How well do first-principles methods describe C9H3Cl2NO2S (C2/c)?

### Volume
| source | value | notes |
|---|---|---|
| measured | 13.11 Å³/atom | 120 K, diffraction |
| r²SCAN+D3(BJ) | 12.92 Å³/atom | calculated |
| r²SCAN+D4 | 13 Å³/atom | calculated |
| HSE06+D3(BJ) | 13.11 Å³/atom | calculated |
| PET-OMAD-S+D3(BJ) (machine-learned potential) | 12.51 Å³/atom | calculated |
| HSE06+D3 | 13.51 Å³/atom | calculated |
| rVV10 | 12.75 Å³/atom | calculated |
| r²SCAN+rVV10 | 12.69 Å³/atom | calculated |